Simulation summary

With r2SCAN, we obtain for Na3LuSb2 (space group #72) a volume of 32 Å³ per atom.
With r2SCAN, we obtain for copper monoxide (space group #139) a volume of 10 Å³ per atom. When CuO (C2/c) is measured, the volume is 9.85 Å³/atom (diffraction).